First-principles data

formula; space group; case; theory; remark; result; lab value
Nb3NiMo4; P4/mmm; -; DFT (r2SCAN); without LO-TO splitting; highest Γ-point phonon frequency 253 cm-1; -
LiAgGa2S4; I-4; -; AM05; -; V/N 20.6 Å³ per atom; -
rhombohedral AsPSn2; R3m; -; M06-HF; -; theoretical minimum direct band gap 5.956 eV; -
orthorhombic Mo3W; Immm; -; r2SCAN-L; -; density of states within about 0.4 eV of the Fermi energy 0.597 states/eV per atom; -
O3-NiO2; -; -; optPBE-vdW; without LO-TO splitting; highest Γ-point phonon frequency 624 cm-1; -
trigonal Al3As3InP; P3m1; -; DFT (LDA); -; E_form -0.40 eV per atom; -
orthorhombic AgLaOS; Cmme; -; PBEsol+D3; -; theoretical minimum direct band gap 1.790 eV; -
pyrite-type O2Sn; -; +1% uniaxial strain along [111]; DD-RSH-CAM; -; theoretical minimum direct band gap 3.753 eV; unstrained O2Sn (P42/mnm): band gap 3.6 eV (300 K, optical)